- monoclinic Al₂Se₃S₂ (Cm, no. 8), on the lattice of In2Se3S2: r2SCAN+D3(BJ) (remark: doubtful) directional harmonic mean hole mass ⟨1/mh*⟩⁻¹ 0.581 m_e
- AgCNS (C2/c): vdW-DF-cx calculated Eg 2.5 eV; vs expt.: AgCNS (C2/c): band gap = 3.4 eV (powder, nanostructure, diffuse reflectance)
- C14 TiCr2 (P63/mmc), -1.5% biaxial strain in the (10-10) plane: CHGNet 0.3.0 (machine-learned potential) strain-induced change in total energy 3.478 meV per atom, mean in-plane normal stress in the tension-positive convention -2.728 GPa
- orthorhombic CuFeNi₄ (Pmmm, no. 47): r²SCAN electronic density of states near the Fermi level (within about 0.2 eV) 1.076 states/eV per atom, spin polarisation of the electronic states near the Fermi level -72.21 %, largest local spin magnetic moment μ_spin 2.978 μB